At the r2SCAN+rVV10 level, TaC (tantalum(IV) carbide) [#194] shows a volume of 11.2 Å³/atom. In the lab, TaC (Fm-3m) shows a volume of 11.04 Å³/atom (diffraction).
According to DFT (r2SCAN), Zr8C3O2 [#12] has a plasma energy in r2SCAN of 2.48 eV, a resistivity at 300 K of a square wire 8 nm wide in r2SCAN of 76.0 μΩ cm, a phonon-limited resistivity at 77 K by Ziman's formula in r2SCAN of 10.75 μΩ cm, a Drude lifetime of the electrons at 300 K in r2SCAN of 8.8 fs, a rise of the phonon-limited resistivity with temperature at 300 K of 0.399 % per K and a ratio of the highest to the lowest resistivity by direction in r2SCAN of 2.39.
According to DFT (r2SCAN), the (001) surface of Ru4AlGe3 [P4/mmm] has a surface energy of 1.55 J/m2.
At the DFT (r2SCAN) level, ZnSb2 [P41212] shows a density of 5.49 g/cm³, an energy above competing phases of 8 meV/atom and a cohesive energy of 2.28 eV/atom.